PBEsol run on CsNbWO6 (space group Imma) finished: cell volume per atom = 15.6 Å³/atom
PET-MAD-S 1.6 (machine-learned potential) run on monoclinic PbSi₅Ge₄C₂ (space group #8) finished: heat of formation = 0.33 eV per atom
PBEsol run on tetragonal SrZrB₄C₄ (space group #83), substitutional Y on the Sr site (Y_Sr), 1 of 4 replaced finished: substitution energy E_sub = -1.21 eV
PET-MAD-S 1.6 (machine-learned potential) run on orthorhombic TiTaAl₂ (space group #47), substitutional Hf on the Ta site (Hf_Ta), 1 of 8 replaced finished: substitution energy E_sub = -0.21 eV
SCAN run on Fe3Sn (space group Fm-3m) (remark: doubtful: it includes the strain energy of another functional's geometry) finished: heat of formation = 0.10 eV per atom
LDA run on BaCaZnN2 (space group Cmcm) finished: harmonic mean of the directional hole effective masses = 0.596 m0
PBEsol run on hexagonal Sc₂In(11-20) surface (space group #194), 10.0 Å thick finished: γ_surf = 1.27 J/m^2
revPBE run on bcc W(110) surface, 6.7 Å thick (remark: doubtful: it includes the strain energy of another functional's geometry) finished: γ_surf = 3.18 J/m^2 [lab value: W (Im-3m): mean surface energy 2.9 J/m² (crystal-vapor)]
PW91 run on rhombohedral GaAlAsSb (space group #160), neutral Sb-site vacancy (V_Sb), 28-atom cell, μ_i = μ_i(pure element) (remark: doubtful: it includes the strain energy of another functional's geometry) finished: energy of formation = 2.03 eV
PW91 run on wurtzite AlN (space group P63mc), (10-10) surface, 13.5 Å film (remark: doubtful: it includes the strain energy of another functional's geometry) finished: γ_surf = 2.19 J/m^2
PBEsol run on monoclinic Sb₄Se₃Te₃ (space group #8) finished: near-Fermi-level density of states (DOS, window half-width ≈ 0.4 eV) = 0.284 states/eV per atom
PBE run on Bi2BrCl2I3, sheet (remark: doubtful) finished: ionization potential (IP) = 6.77 eV
PBEsol run on trigonal InGaPSb (space group #156), substitutional Hg on the In site (Hg_In), 1 of 9 replaced finished: near-Fermi-level density of states (DOS, window half-width ≈ 0.4 eV) = 0.194 states/eV per atom
PBE run on SnO2, (110) film, about 7 Å thick finished: conduction band minimum below the vacuum level = 5.29 eV
PBEsol run on hexagonal Ta₂N(10-10) surface (space group #162), 13.7 Å thick finished: workfunction = 4.13 eV
PBE run on Sn₄SeS₇, 2D sheet (remark: doubtful) finished: conduction band minimum below the vacuum level = 5.04 eV
HSE06 run on trigonal ScInAl₂N₄(11-20) surface (space group #156), 5.0 Å thick finished: calculated band gap = 2.24 eV
PET-MAD-S 1.6 (machine-learned potential) run on trigonal TiSSe (space group #164), 2D sheet, 4 layers thick (remark: doubtful: it includes the strain energy of another functional's geometry) finished: cleavage energy = -0.09 J/m^2
HSE06 run on Bi₂Sb₂Se₂STe₃, 2D sheet (remark: doubtful: it includes the strain energy of another functional's geometry) finished: ΔE_mix vs. isostructural 2D Bi₂Sb₂Se₃Te₃ and 2D Bi₂Sb₂S₃Te₃ = -1.995 meV per atom
PBEsol run on tetragonal BaMg₄Si₃ (space group #123) finished: near-Fermi-level density of states (DOS, window half-width ≈ 0.4 eV) = 0.188 states/eV per atom
HSE06@PBE run on monoclinic In₃GaP₂As₂ (space group #8) finished: calculated minimum direct band gap = 0.873 eV
r2SCAN run on Cr2I2ClBr3, sheet finished: magnetic moment = 0.75 Bohr magnetons per atom
PBEsol run on monoclinic W₃Mo(010) surface (space group #11), 4.4 Å thick finished: near-Fermi-level density of states (DOS, window half-width ≈ 0.2 eV) = 0.998 states/eV per atom
PBE+D3(BJ)+SOC run on trigonal CuI (space group #156), 2D sheet, 1-layer slab finished: calculated band gap = 2.30 eV [lab value: bulk CuI (zincblende, F-43m): band gap 3.1 eV]
MACE-MPA-0 (machine-learned potential) run on monoclinic Cs₄Bi₂AsCl₃ (space group #8) finished: highest Gamma-point phonon wavenumber of the calculated cell = 194.7 cm^-1
PBE run on monoclinic Zn₂Al₅ (space group #12) finished: near-Fermi-level density of states (DOS, window half-width ≈ 0.4 eV) = 0.356 states/eV per atom
GLLB-SC run on trigonal GaAl₂N₃ (space group #156) finished: calculated widest band gap in the vicinity of the Fermi level = 5.149 eV, calculated HOMO-LUMO gap = 5.149 eV [lab value: GaAl2N3 (alloy, P63mc): band gap 4.87 eV (film, optical transmittance and reflectance)]
PBE run on Ga2AlAs3 (space group P3m1), neutral Li interstitial, 36-atom cell finished: largest atomic shift in the host crystal = 0.120 angstrom
PBE+D3(BJ) run on monoclinic PtSiSe₂TeS (space group #8) finished: cell volume per atom = 21.0 Å³/atom
r2SCAN run on TiNbAlC (space group P-3m1), neutral C interstitial, 32-atom cell finished: largest atomic shift in the host crystal = 0.117 angstrom
PBEsol run on InGa2N3 (space group P3m1), Si substituting for Ga (site 1 of 4), 1 in 12 finished: calculated HOMO-LUMO gap = 0.000 eV
HSE06@PBE run on trigonal Ga₂AlP₃(11-20) surface (space group #156), 7.8 Å thick finished: calculated band gap = 2.04 eV